Computed values

r²SCAN+rVV10 run on SrBe11As2P6 in No. 119 finished: average volume per atom = 14 Å³ per atom
r²SCAN+U run on MnV2O6 in No. 12 finished: average volume per atom = 13 Å³ per atom [observed: volume 11.39 Å³/atom (diffraction)]
r2SCAN run on NaBiP2Se6 in P21 finished: average volume per atom = 26 Å³ per atom
r2SCAN run on MgAl3 in No. 221 finished: average volume per atom = 17 Å³ per atom
r2SCAN run on ScPtCd in Cmcm finished: average volume per atom = 19 Å³ per atom
r²SCAN+rVV10 run on NiAs-type MgTe finished: average volume per atom = 26 Å³ per atom [observed: MgTe (P63mc): volume 33.00 Å³/atom (diffraction)]
r²SCAN+rVV10 run on Cs4ZnBeSn2Te8 in No. 134 finished: average volume per atom = 37 Å³ per atom
r²SCAN+U run on gaudefroyite (Ca4Mn3O3(BO3)3(CO3)) finished: average volume per atom = 11 Å³ per atom [observed: volume 11.01 Å³/atom (diffraction)]
r²SCAN+U run on RhVO4 in No. 18, spin-paired calculation finished: average volume per atom = 10 Å³ per atom
r²SCAN+U run on Sr(VO)2(PO4)2 in No. 43 finished: average volume per atom = 12 Å³ per atom [observed: volume 11.50 Å³/atom (293 K, diffraction)]
r2SCAN run on Ir2P in Fm-3m finished: average volume per atom = 14 Å³ per atom [observed: volume 14.19 Å³/atom (diffraction)]
PBEsol run on Tm5Pb3Ge in No. 193 finished: average volume per atom = 25 Å³ per atom